## VS2 (space group Fmm2)
r2SCAN+D3(BJ) results
volume per atom: 17.6 A^3/atom

## KAlSnPbO6 (space group R3, no. 146)
MACE-MPA-0 (machine-learned potential) results
volume per atom: 13.3 A^3/atom

## Cd4SnSe2Te3 (space group Imm2)
GGA-PBEsol results
volume per atom: 25.8 A^3/atom

## Co2NiAl5 (space group I4mm, no. 107)
vdW-DF3-opt2 results
volume per atom: 12.5 A^3/atom

## PtAu4Cu3 (space group Pmmm, no. 47)
PET-OMAD-S (machine-learned potential) results
volume per atom: 14.7 A^3/atom

## GaB2P2Sb (space group P3m1, no. 156)
PET-OMAD-S (machine-learned potential) results
volume per atom: 16.3 A^3/atom

## MnPt2Sb (space group Fm-3m, no. 225)
GGA-PBEsol results
volume per atom: 16.5 A^3/atom

## URuB4 (space group Cmmm, no. 65)
GGA-PBEsol results
volume per atom: 9.8 A^3/atom

## V6W (space group R-3)
r²SCAN results
volume per atom: 13.7 A^3/atom

## ZnHfNbC (space group P2/m)
r²SCAN results
volume per atom: 15.2 A^3/atom

## HfRhPb (space group Pnma, no. 62)
r²SCAN results
volume per atom: 20.2 A^3/atom

## ScBr2I (space group C2/m), -2.4% biaxial strain in the (001) plane
r2SCAN+D3(BJ) results
volume per atom: 32.1 A^3/atom

## Mg3Lu4Al (space group P4/mmm, no. 123), biaxial ε_∥ = -1.2%, (001) plane
r2SCAN+D3(BJ)+SOC results
volume per atom: 23.7 A^3/atom

## TiSSe (space group C2, no. 5), ordered I212121 structure
r²SCAN results
volume per atom: 27.6 A^3/atom

## VAg5 (space group P2/m), at 6 GPa
SevenNet-0 (machine-learned potential) results
volume per atom: 16.5 A^3/atom

## β-Mn-type Mo3Al2C
PET-MAD-S 1.6 (machine-learned potential) results
volume per atom: 13.3 A^3/atom

## La4PdO7 (space group C2/m, no. 12)
GGA-PBEsol results
volume per atom: 15.0 A^3/atom
observed: volume = 15.51 Å³/atom (diffraction)

## Pd3C (space group P6_322, no. 182)
r²SCAN results
volume per atom: 13.1 A^3/atom

## ordered Sc0.5Al0.25Ga0.25N (space group Pm, no. 6), P = 20 GPa
PET-MAD-S 1.6 (machine-learned potential) results
volume per atom: 10.8 A^3/atom

## Sr5MoCr4O15 (space group P1, no. 1)
PBE+U results
volume per atom: 12.1 A^3/atom

## LiScSeTe (space group R3m, no. 160)
revM06 results
volume per atom: 29.2 A^3/atom

## Ba8Cu3Au3Zn2 (space group P1, no. 1)
HSE results
volume per atom: 35.5 A^3/atom

## TiGa7 (space group Fm-3m, no. 225), biaxial ε_∥ = -0.5%, (001) plane
HSE results
volume per atom: 16.8 A^3/atom

## Cs2ThI6 (space group Fm-3m, no. 225)
r²SCAN results
volume per atom: 50.0 A^3/atom

## TiSe3 (space group Cmcm, no. 63)
rev-vdW-DF2 results
volume per atom: 21.5 A^3/atom

## LuScNb2Si2 (space group P4mm)
GGA-PBEsol results
volume per atom: 18.6 A^3/atom

## L12 Ni3Sn (space group Pm-3m, no. 221), +2.4% axial strain in the [001] direction
PET-OMat-S (machine-learned potential) results
volume per atom: 13.0 A^3/atom
observed: unstrained Ni3Sn (Pm-3m): volume = 13.03 Å³/atom (diffraction)

## SrAu2GeS2Se2 (space group C2, no. 5)
SevenNet-0 (machine-learned potential) results
volume per atom: 26.4 A^3/atom

## MgTaRh2 (space group Fm-3m, no. 225)
MACE-MPA-0 (machine-learned potential) results
volume per atom: 15.5 A^3/atom

## BeCu2SiS4 (space group Ama2, no. 40)
HSE results
volume per atom: 16.9 A^3/atom

## MoF6 (space group P-31m)
rev-vdW-DF2 results
remark: doubtful: two programs disagree under rev-vdW-DF2
volume per atom: 14.9 A^3/atom
observed: MoF6 (Pnma): volume = 14.84 Å³/atom (diffraction)

## Rb3CrTe4 (space group I-43m), -0.5% biaxial strain in the (001) plane
SOGGA results
volume per atom: 38.5 A^3/atom